Simulation summary

TaMnIrAl (F-43m), +1.5% uniaxial strain along [111], other dimensions held by MACE-MPA-0 (machine-learned potential) => lowest zone-centre optic mode frequency (negative when imaginary) 140.6 cm^-1
AlLiS₂ (P3̄m1) by PET-MAD-S 1.6 (machine-learned potential) => lowest zone-centre optic mode frequency (negative when imaginary) 177.2 cm^-1, isotropic average of the lattice thermal conductivity tensor at 300 K 5.383 W/mK, 300 K lattice thermal conductivity (LTC) transverse to the c axis 6.795 W/mK, lattice thermal conductivity parallel to c (300 K) 2.559 W/mK, mean phonon thermal conductivity κ_ph at 300 K, excluding phonon-isotope scattering 5.459 W/mK
SnPt2Se6 (C2/m) by rVV10 => lowest zone-centre optic mode frequency (negative when imaginary) 58.26 cm^-1
Se₂Te (C2/m), uniaxial strain ∥ [001]: +2% by optB88-vdW => lowest zone-centre optic mode frequency (negative when imaginary) -68.63 cm^-1
Al₂As₃PSr₃ (C2) by PET-OMat-S (machine-learned potential) => lowest zone-centre optic mode frequency (negative when imaginary) 55.81 cm^-1
T′-phase CuLa₂O₄, (100)-plane biaxial strain: -1.5% by HSE06 => lowest zone-centre optic mode frequency (negative when imaginary) 126.3 cm^-1
Al₅PdTi (P4/mmm) by PBEsol => lowest zone-centre optic mode frequency (negative when imaginary) 143.6 cm^-1
Cu₄Nb (I4/m) by LDA => lowest zone-centre optic mode frequency (negative when imaginary) 145.1 cm^-1
Se₂Sn (R3̄m), P = 1.5 GPa by vdW-DF-cx => lowest zone-centre optic mode frequency (negative when imaginary) 107.3 cm^-1
CGe₃Si₄ (P4̄m2) by r2SCAN => lowest zone-centre optic mode frequency (negative when imaginary) 91.45 cm^-1, isotropic average of the lattice thermal conductivity tensor at 300 K 23.95 W/mK, 300 K lattice thermal conductivity (LTC) transverse to the c axis 25.38 W/mK, lattice thermal conductivity parallel to c (300 K) 21.08 W/mK, mean phonon thermal conductivity κ_ph at 300 K, excluding phonon-isotope scattering 26.65 W/mK
ordered Si₀.₃Ge₀.₇ (R3m), +2% biaxial strain in (0001), no Poisson relaxation by Tersoff (force field) => lowest zone-centre optic mode frequency (negative when imaginary) 62.77 cm^-1
InNTi₃ (Cmmm) by MACE-MPA-0 (machine-learned potential) => lowest zone-centre optic mode frequency (negative when imaginary) 48.35 cm^-1
CuIn₂PS₂ (I4̄m2) by WC => lowest zone-centre optic mode frequency (negative when imaginary) 51.73 cm^-1
AlCl₃ (R3̄), P = 1.5 GPa by CHGNet 0.3.0+D3(BJ) (machine-learned potential) => lowest zone-centre optic mode frequency (negative when imaginary) 96.17 cm^-1
HfIrMgRh (F4̄3m) by HISS => lowest zone-centre optic mode frequency (negative when imaginary) 168.1 cm^-1
ordered Ga₀.₂₅Al₀.₇₅P₀.₇₅Sb₀.₂₅ (Cm), uniaxial [010] strain of -3%, laterally clamped by HISS => lowest zone-centre optic mode frequency (negative when imaginary) 67.76 cm^-1
AuMgTiZn (F4̄3m), constrained to the MgZrAuZn lattice by PBEsol => lowest zone-centre optic mode frequency (negative when imaginary) 80.01 cm^-1
Nb₈Tl (Fmmm) by PBEsol => lowest zone-centre optic mode frequency (negative when imaginary) 70.38 cm^-1
InPd₂Sn (P4/mmm) by HSE06 => lowest zone-centre optic mode frequency (negative when imaginary) 74.77 cm^-1
RbPCl6 (C2/m) by PET-MAD-S 1.6 (machine-learned potential) => lowest zone-centre optic mode frequency (negative when imaginary) 36.49 cm^-1
GePb₉Sn₂ (P3m1) by HSE06 => lowest zone-centre optic mode frequency (negative when imaginary) 11.46 cm^-1
CuGaNi₂ (P4/mmm) by PBEsol => lowest zone-centre optic mode frequency (negative when imaginary) 160.0 cm^-1
I₂Sr₂Te (R3̄m) by LDA => lowest zone-centre optic mode frequency (negative when imaginary) 47.38 cm^-1
TeZn, uniaxial strain ∥ [111]: +1.6% by r2SCAN => lowest zone-centre optic mode frequency (negative when imaginary) 170.5 cm^-1, one-third of the trace of the high-frequency dielectric tensor 7.870, n_avg (long-wavelength limit, mean over directions) 2.805; vs experiment: unstrained TeZn (F-43m): electronic permittivity = 7.28; unstrained TeZn (cubic, point group -43m, F-43m): refractive index = 3.06 (single crystal, at 589 nm)